{"compound": "TiNb2CN2", "space_group": "I4mm", "system": "(110) surface, 4.4 Å film", "method": "PBE", "work function Φ [eV]": 3.15}
{"compound": "NbWS2Se2", "space_group": "Pm, #6", "system": "freestanding sheet, 2-layer stack", "method": "PBEsol", "work function Φ [eV]": 5.60}
{"compound": "rhombohedral graphite (carbon)", "system": "freestanding sheet, 2-layer stack", "observed": "C (graphene, P63/mmc): work function = 4.6 eV (monolayer)", "method": "LDA", "remark": "doubtful", "work function Φ [eV]": 4.46}
{"compound": "NbPS", "space_group": "Immm, #71", "system": "(001) surface plane, 18.0-Å-thick slab", "method": "LDA", "work function Φ [eV]": 5.40}
{"compound": "silver cobaltite", "space_group": "R-3m, #166", "system": "(11-20) surface plane, 4.3-Å-thick slab", "method": "LDA", "work function Φ [eV]": 4.97}
{"compound": "rock-salt lead monoselenide", "space_group": "Fm-3m, #225", "system": "(110) surface plane, 6.6-Å-thick slab", "method": "rVV10", "work function Φ [eV]": 4.59}
{"compound": "orthorhombic indium(II) sulfide", "system": "(010) surface plane, 21.3-Å-thick slab", "method": "r²SCAN+rVV10", "work function Φ [eV]": 4.41}
{"compound": "indium metal", "system": "(001)-oriented slab, around 13 angstroms thick, outermost indium swapped out for titanium", "method": "PBEsol", "remark": "doubtful", "work function Φ [eV]": 2.73}
{"compound": "Cu3Au-type PtCu3", "system": "(111) surface plane, 8.6-Å-thick slab", "method": "PBE", "work function Φ [eV]": 4.96}
{"compound": "HfZrTiN3", "space_group": "Imm2", "system": "(010) surface, 4.5 Å film", "method": "PBE", "work function Φ [eV]": 2.73}
{"compound": "copper", "system": "(111) surface plane, 22.6-Å-thick slab", "observed": "work function = 4.85 eV ((111) face)", "method": "BLYP", "work function Φ [eV]": 4.53}
{"compound": "TaMoS4", "system": "freestanding sheet", "method": "PBE", "work function Φ [eV]": 5.94}
{"compound": "zinc-blende tantalum(IV) carbide", "system": "(110) surface plane, 8.5-Å-thick slab", "observed": "TaC (Fm-3m): work function = 3.93 eV (298 K)", "method": "PBEsol", "work function Φ [eV]": 4.21}
{"compound": "Mn2InB2", "space_group": "Cmmm, #65", "system": "(100) surface plane, 7.2-Å-thick slab", "method": "rev-vdW-DF2", "remark": "doubtful", "work function Φ [eV]": 4.79}
{"compound": "WMoSi4", "space_group": "P4/mmm, #123", "system": "(110) surface plane, 6.8-Å-thick slab", "method": "LDA", "work function Φ [eV]": 4.49}
{"compound": "Ti2HfCN2", "space_group": "Imm2, #44", "system": "(010) surface plane, 4.3-Å-thick slab", "method": "PBEsol", "work function Φ [eV]": 2.81}
{"compound": "hcp osmium", "system": "(10-10) surface plane, 14.2-Å-thick slab", "observed": "work function = 5.34 eV (single crystal, (10-10) face)", "method": "r²SCAN", "work function Φ [eV]": 5.14}
{"compound": "orthorhombic nickel monogermanide", "system": "(100) surface plane, 8.1-Å-thick slab", "method": "revPBE", "work function Φ [eV]": 4.49}
{"compound": "MoCoSi", "space_group": "Pnma, #62", "system": "(001) surface plane, 10.4-Å-thick slab", "method": "PBE", "work function Φ [eV]": 4.43}
{"compound": "ZrTiTe2Se2", "system": "freestanding sheet", "method": "PBE", "work function Φ [eV]": 5.02}
{"compound": "C49 titanium disilicide", "space_group": "Cmcm, #63", "system": "(001) surface plane, 9.0-Å-thick slab", "observed": "TiSi2 (Fddd): work function = 3.95 eV", "method": "PBE", "work function Φ [eV]": 4.50}
{"compound": "PdTeSe", "space_group": "P3m1, #156", "system": "(11-20) surface plane, 7.8-Å-thick slab", "method": "PBEsol", "work function Φ [eV]": 4.75}
{"compound": "tantalum digermanide", "space_group": "P6_222, #180", "system": "(0001) surface plane, 9.0-Å-thick slab", "method": "BLYP", "work function Φ [eV]": 3.99}
{"compound": "titanium(II) hydride", "system": "(101)-oriented slab, around 8 angstroms thick, outermost hydrogen swapped out for chlorine", "method": "SCAN", "work function Φ [eV]": 3.81}